First-principles data

When CdCl2-type cobalt chloride (at the r²SCAN equilibrium geometry) is calculated with hybrid DFT (HSE06) (remark: on the structure from r²SCAN, of the electrons alone, at long wavelengths), the refractive index is 1.81 and the birefringence is 0.225. Experiment gives it a refractive index of 1.51 (at 630 nm).

We ran B3LYP on SrGa2S4 (Fddd) (remark: of the electrons alone, at long wavelengths) and found that its refractive index is 2.14 and its birefringence is 0.221.

When perovskite gadolinium scandate (at the r²SCAN equilibrium geometry) is calculated with hybrid DFT (HSE06) (remark: on the structure from r²SCAN, of the electrons alone, at long wavelengths), the refractive index is 2.05 and the birefringence is 0.0490. Measurements on GdScO3 (Pnma) find a refractive index of 2.17 (film, ellipsometry at 400 nm).

We ran r2SCANh on rocksalt silver chloride (remark: of the electrons alone, at long wavelengths) and found that its refractive index is 2.05 and its birefringence is 0.000. When it is measured, the refractive index is 2.071 (chlorargyrite, at 589 nm).

When PbHfO3 (Pbam) is calculated with DFT (LDA) (remark: of the electrons alone, at long wavelengths), the refractive index is 2.49 and the birefringence is 0.0478.

When tetragonal barium peroxide is calculated with PBE0 (remark: of the electrons alone, at long wavelengths), the refractive index is 1.79 and the birefringence is 0.0633. Experimentally, it has a refractive index of 1.85 (at 589 nm, greatest principal value).

We ran r2SCAN with independent particles and G0W0's gap, at 589 nm on Sr(NO3)2 (Pa-3) (on the r2SCAN structure) and found that its refractive index is 1.57 and its birefringence is 0.000. Experimentally, it has a refractive index of 1.5878 (cubic, at 589 nm).

We ran HSE06+D3 on BiTaO$_{4}$ (bismuth tantalate) (Pnna, orthorhombic) (remark: of the electrons alone, at long wavelengths) and found that its refractive index is 2.25 and its birefringence is 0.0653.